Computed values

Ca3Ga8Pt3 (space group Immm, No. 71)
functional: r²SCAN
cell volume per atom: 18.7 Å3/atom

Ag2AlZn4 (space group R-3m, No. 166)
functional: r²SCAN
cell volume per atom: 15.8 Å3/atom

CaSi2Zn2 (space group P4/nmm, No. 129)
functional: r²SCAN
cell volume per atom: 17.9 Å3/atom

B2BrCeO4 (space group P-1, No. 2)
functional: r2SCAN+U
cell volume per atom: 13.9 Å3/atom

Y6SbS4 (space group Cmcm)
functional: r²SCAN
cell volume per atom: 23.3 Å3/atom

Cd2Cl9NiRb3 (space group P-3m1, No. 164)
functional: r2SCAN+U+rVV10
cell volume per atom: 25.9 Å3/atom

InRuScY (space group P4mm, No. 99)
functional: r²SCAN
cell volume per atom: 21.2 Å3/atom

PdSn2Zr6 (space group P-62m, No. 189)
functional: r²SCAN
cell volume per atom: 22.1 Å3/atom

Mg5PdRh4 (space group P4/mmm, No. 123)
functional: r²SCAN
cell volume per atom: 14.9 Å3/atom

Ag4PdSn (space group C2/m, No. 12)
functional: r²SCAN
cell volume per atom: 17.7 Å3/atom

H9Ni2Zr4 (space group P-1, No. 2)
functional: r²SCAN
cell volume per atom: 8.7 Å3/atom
expt.: volume = 8.79 Å³/atom (298 K, diffraction)

HfIr7 (space group Fm-3m, No. 225)
functional: r²SCAN
cell volume per atom: 14.7 Å3/atom

C2NbTa (space group P4/mmm, No. 123)
functional: r²SCAN
cell volume per atom: 11.2 Å3/atom

AsIrSe (space group Pca21, No. 29)
functional: r²SCAN
cell volume per atom: 17.8 Å3/atom

CaHCl3 (space group P21/c)
functional: r2SCAN+rVV10
cell volume per atom: 21.1 Å3/atom

As3La2MnRh4 (space group P-4m2, No. 115)
functional: r²SCAN
cell volume per atom: 18.4 Å3/atom